DFT results

| Compound | Symmetry | Case | Functional | Result | measured |
|---|---|---|---|---|---|
| PVZr | Pnma | - | PBEsol | heat of formation -1.21 eV per atom | - |
| GeRhSc(201) surface | Pnma | - | r²SCAN | γ_surf 1.70 J/m^2 | - |
| As₂₄FNb₂₄Te₂₄ | Fmmm | nonmagnetic calculation | r²SCAN | ρ 7.60 g/cm3; cohesion energy 4.33 eV per atom; density of states at the Fermi energy 0.458 per eV per atom | - |
| cubic perovskite BaNbO₃ | Pm3̄m | face: (1 0 0), rich: Ba | r²SCAN | surface energy of the most stable (100) termination in the Ba-rich limit 0.48 J/m^2 | - |
| SSc₂ | R3̄m | - | r²SCAN | mean atomic volume 20.6 Å³ per atom | - |
| Sr4SnN4 | P-1 | - | HSE06 | calculated Eg 1.65 eV | - |
| LiFe47Ge16 | I4/mmm | - | r²SCAN | mean atomic volume 12.3 Å³ per atom | - |
| CuSiZr(112) surface | Pnma | - | r²SCAN | work function φ 4.19 eV | - |
| Cs₃GeSe₃ | C2/m | - | an optimally tuned hybrid (PBE-based) | tuned short-range Hartree–Fock exchange fraction 34.4 %; position variance ⟨r²⟩ − ⟨r⟩² of the tuning Wannier function 4.17 Å² | - |
| AgGaS₅Zn₃(051) surface | C222₁ | - | r²SCAN | γ_surf 0.59 J/m^2 | - |
| EuTl3 | P63/mmc | - | r2SCAN+rVV10 | net magnetic moment μ 0.00 μ_B/atom | - |
| Fe₅Pd₇ | P4/mmm | - | r²SCAN | bulk modulus B0 180 GPa | - |
| ordered BeTe₀.₅Se₀.₅ | I4̄2d | - | r2SCAN+rVV10 | heat of formation -0.68 eV per atom | - |
| Al₄LaMg(112̄3) surface | P6/mmm | - | r²SCAN | work function φ 3.68 eV | - |
| L12 CoPt₃ | - | - | r²SCAN | calculated Eg 0.00 eV | - |
| C₂NiTi₄(001) surface | I4/mmm | - | r²SCAN | γ_surf 2.25 J/m^2 | - |
| hcp Co | P63/mmc | j: 1.25, double counting: fixed, kelvin: 600 | r2SCAN+DMFT at 600 K with J = 1.25 eV and a fixed double counting, paramagnetic | DMFT-calculated electronic gap of the paramagnet 0.0 eV; largest dynamically screened local magnetic moment along a single axis in the paramagnetic phase (DMFT) 0.82 μ_B; maximum instantaneous local moment along a single axis (DMFT) 1.67 μ_B | Co (P63/mmc): band gap 0 eV (a metal, no gap) |
| Li2SiO3 | Cmc21 | (100) surface | r2SCAN+rVV10 | electron affinity (semilocal DFT) 0.15 eV; ionisation energy I at the semilocal level 6.19 eV | - |
| Cl₅Cs₂ISn₂ | Amm2 | - | r2SCAN+rVV10 | ρ 3.69 g/cm3; E_compound − E_competing phases 30 meV/atom; cohesion energy 3.21 eV per atom | - |
| alpha-Li₂O₅Te₂ | - | - | r2SCAN+D4 | heat of formation -1.57 eV per atom | - |
| Co₄Fe | I4/m | - | r²SCAN | modulus of rigidity 71 GPa; elastic modulus 192 GPa | - |
| BaMn₂O₄ | P2₁/m | - | r2SCAN+rVV10, from the elastic constants | polycrystalline P-wave velocity VP 5.42 km/s; polycrystalline transverse sound velocity 2.76 km/s; Debye temperature θD calculated from elastic constants 373 K | - |
| CN₃Ti₄ | R3̄m | dilute solid solution of gold | r²SCAN | solution energy of Au relative to its pure element 4.60 eV; solution energy of Au referenced to its chemical potential at saturation 4.86 eV; Au-induced volume change per dopant atom 16.3 Å3 | - |
| P₂Rh₃Sr(201) surface | C2/m | - | r²SCAN | γ_surf 1.42 J/m^2 | - |
| I₈Mo₃ | P3̄m1 | - | r2SCAN+rVV10 | bulk modulus B0 22 GPa | - |
| HgGa4Sb4Te | R3m | (11-23) surface | r²SCAN | γ_surf 0.51 J/m^2 | - |
| Al₆MgO₁₀ | Cm | - | HSE06 | heat of formation -3.10 eV per atom | - |
| Ca₃PtZn₂(001) surface | Pnma | - | r²SCAN | work function φ 3.02 eV | - |
| α-O₃W | P4/nmm | - | r2SCAN+rVV10 | mean atomic volume 13.8 Å³ per atom | volume 13.83 Å³/atom (diffraction) |
| Al₇₂BaLa₂₃ | P6̄m2 | nonmagnetic calculation | r²SCAN | ρ 4.04 g/cm3; cohesion energy 4.12 eV per atom; density of states at the Fermi energy 0.348 per eV per atom | - |
| AlNiTh | P6̄2m | - | r²SCAN | heat of formation -0.60 eV per atom | - |
| Hf3Ni2Rh3B | P-62m | (10-10) surface | the study of adsorption in the RPA (on RPBE's orbitals and structures) | ΔE_RPA(top − best non-top site) for CO 0.02 eV | - |